Crystal; Space group; Case; Method; Mean atomic volume [Å³/atom]; observed
SrCu3Si2; P6/mmm; -; optB88-vdW; 16.6; -
PNO; No. 145; -; PBEsol+D3; 10.9; -
BaTiIrIn; F-43m; -; r2SCAN; 21.4; -
BiSnInAu3; No. 146; -; HSE06; 23.4; -
NbC; Pm-3m; -; rMS-RPBEl; 13.9; NbC (Fm-3m): volume 11.16 Å³/atom (diffraction)
Pb2HfSiO8; No. 119; -; r2SCAN; 12.9; -
Sn3Ge2Si3; No. 156; under 1.5 GPa pressure; HSE06; 25.4; -
Zn2SSe; No. 160; -; PET-OMat-S+D3(BJ) (machine-learned potential); 21.0; -
AlGaMgSe2STe; No. 1; -; PET-OMAD-S+D3(BJ) (machine-learned potential); 24.5; -
Al5PAs3Sb; No. 160; -; r2SCAN; 23.6; -
BeMg2Te3; No. 9; -; r2SCAN; 29.7; -
CuSn; No. 191; -; vdW-DF-cx; 19.0; CuSn (P63/mmc): volume 19.33 Å³/atom (diffraction)